Computed values

Crystal & Space group & Case & expt. & Method & Remark & Result \\
\hline
CdGe2I6 & C2/m & - & - & rVV10 & - & lowest optical phonon at the zone centre (negative if imaginary) 34.54 cm⁻¹ \\
Al4As3Bi & Amm2 & - & - & PET-OMAD-S (machine-learned potential) & - & volume 24.9 Å³/atom \\
cubic SrMgIn2 & Fm-3m, #225 & - & - & r2SCAN+D3(BJ) & - & energy of formation -0.37 eV/atom \\
tetragonal AgAlSiSe4 & I-4, #82 & - & - & DFT-PBEsol & - & hole mass (harmonic mean over directions) 0.973 m_e; shear modulus (Hill average) 20.82 GPa; Young's modulus (Hill average) 52.89 GPa; elastic constant C11 55.83 GPa; elastic constant C12 24.18 GPa; elastic constant C13 32.53 GPa \\
trigonal AgLi2LaP2 & P-3m1, #164 & - & - & PET-OMat-S+D3(BJ) (machine-learned potential) & - & elastic constant C44 29.43 GPa; Poisson's ratio (Hill average) 0.360; longitudinal speed of sound in a polycrystal 4.453 km/s; transverse speed of sound in a polycrystal 2.083 km/s; elastic Debye temperature 270.1 K \\
monoclinic Ca2YLuCo4Ge4 & C2/m, #12 & - & - & hybrid DFT (HSE06) & - & volume 18.3 Å³/atom \\
Tl2At3 & I41/amd & - & - & DFT-PBEsol & - & bulk modulus 22 GPa \\
monoclinic HgGa2Se2Te2 & C2, #5 & - & - & DFT (r2SCAN) & without LO-TO splitting & top optical phonon 237 cm-1 \\
Si & Ia-3 & +1.5% biaxial strain in the (110) plane & unstrained Si (Ia-3): volume 18.26 Å³/atom (diffraction) & PET-OMat-S (machine-learned potential) & - & volume 18.8 Å³/atom \\
Sn3Si2 & Imm2 & - & - & SCAN & - & volume 28.5 Å³/atom \\
ScPtPd2 & P4/mmm & - & - & HISS & - & elastic constant C13 131.4 GPa; elastic constant C33 235.0 GPa; elastic constant C44 99.43 GPa; Poisson's ratio (Hill average) 0.316; longitudinal speed of sound in a polycrystal 4.745 km/s; transverse speed of sound in a polycrystal 2.460 km/s \\
NaCd2GaO4 & I-42m & - & - & DFT (r2SCAN) & - & mean electron mass 0.23 m_e \\
tetragonal Na2CdSiSe4 & I-42m, #121 & - & - & r2SCAN+D3(BJ) & - & static permittivity 13.1 \\
CaLa2Mg & P4mm & on the lattice of CaLa2Zn & - & DFT-PBEsol & - & density of states within about 0.2 eV of the Fermi level 1.114 states/eV per atom; mean Fermi velocity 2.896 10⁵ m/s; Drude plasma energy (mean over directions) 3.681 eV; Drude plasma energy (in the basal plane) 3.897 eV; Drude plasma energy (along c) 3.206 eV; resistivity times mean free path, ρλ (mean over directions) 15.36 10⁻¹⁶ Ω m² \\
hexagonal TiMo2AlC2 & P6_3/mmc, #194 & - & a = 2.997, c = 18.661 Å (powder XRD) & DFT (r2SCAN) & - & lattice constant a 2.988 Å; lattice constant c 18.73 Å; density 6.666 g/cm³; mean distance to the nearest neighbour 2.231 Å \\
orthorhombic Zn3SeTe2 & Pmm2, #25 & - & - & hybrid DFT (HSE06) & - & calculated band gap 1.88 eV \\
orthorhombic gallium sesquiselenide & - & - & - & DFT-PBEsol & without LO-TO splitting & top optical phonon 274 cm-1 \\
monoclinic Pb3S2Se & C2/c, #15 & -1.6% biaxial strain in the (001) plane & - & HISS+SOC & doubtful: the gap is so narrow that the bands may be crossed or inverted & calculated smallest direct gap 0.324 eV \\
ScAuZn2 & Fm-3m & - & - & PET-OMAD-S (machine-learned potential) & - & volume 15.7 Å³/atom \\
rhombohedral Sc4Au3In & R-3m, #166 & +2% biaxial strain in the (10-10) plane & - & PET-OMat-S (machine-learned potential) & - & volume 20.9 Å³/atom \\
C54 TiGe2 & Fddd & -1% uniaxial strain along [001] & - & DFT (r2SCAN) & - & density of states within about 0.2 eV of the Fermi level 0.324 states/eV per atom; energy relative to the unstrained cell 1.408 meV/atom; uniaxial stress, positive in tension -3.121 GPa \\
cubic MgZrRhCu & F-43m, #216 & - & - & DFT-PBEsol & - & energy of formation -0.40 eV/atom \\
NiAs-type magnesium selenide & P6_3/mmc, #194 & - & MgSe (Fm-3m): bulk modulus 62.8 GPa (powder, energy-dispersive X-ray diffraction under pressure) & DFT (LDA) & - & bulk modulus 69 GPa \\
tetragonal HfZrN2O & I4mm, #107 & +1% uniaxial strain along [110] & - & MACE-MPA-0 (machine-learned potential) & - & energy relative to the unstrained cell 1.068 meV/atom; uniaxial stress, positive in tension 1.924 GPa \\
tetragonal VOsPt2 & P4/mmm, #123 & - & - & optB88-vdW & - & density of states within about 0.2 eV of the Fermi level 0.899 states/eV per atom; mean Fermi velocity 3.578 10⁵ m/s; spin polarisation near the Fermi level 32.33 %; largest spin moment on one atom 0.422 μB \\
MgMnC2O6 & R-3 & -1.5% biaxial strain in the (10-10) plane, other dimensions held & - & DFT-PBEsol & without LO-TO splitting & top optical phonon 1440 cm-1 \\
cubic Mg2LaAg & F-43m, #216 & - & - & optPBE-vdW & - & bulk modulus 45 GPa \\
BaSrZr2O6 & I-42m & - & - & MACE-MPA-0 (machine-learned potential) & - & volume 14.9 Å³/atom \\
triclinic BaCaGe4O10 & P1, #1 & - & - & vdW-DF3-opt2 & - & mean electron mass 0.33 m_e \\
orthorhombic Zr2RhP & Amm2, #38 & - & - & DFT-PBEsol & - & Poisson's ratio (Hill average) 0.336; longitudinal speed of sound in a polycrystal 5.743 km/s; transverse speed of sound in a polycrystal 2.856 km/s; elastic Debye temperature 369.3 K \\
trigonal InGeSbS & P3m1, #156 & - & - & HSE06+D3(BJ) & doubtful: the cell may not be fully relaxed & calculated smallest direct gap 0.681 eV; hole mass (harmonic mean over directions) 0.191 m_e \\
monoclinic Ag3AlGa2O6 & C2/m, #12 & +2% uniaxial strain along [001] & - & DD-r2SCANH & - & calculated band gap 2.75 eV \\